Experiment gives LiI (Fm-3m) a volume of 27.00 Å³/atom (diffraction). We ran PET-OMAD-S (machine-learned potential) on NaCl-type LiI and found that its volume is 25.7 Å³ per atom.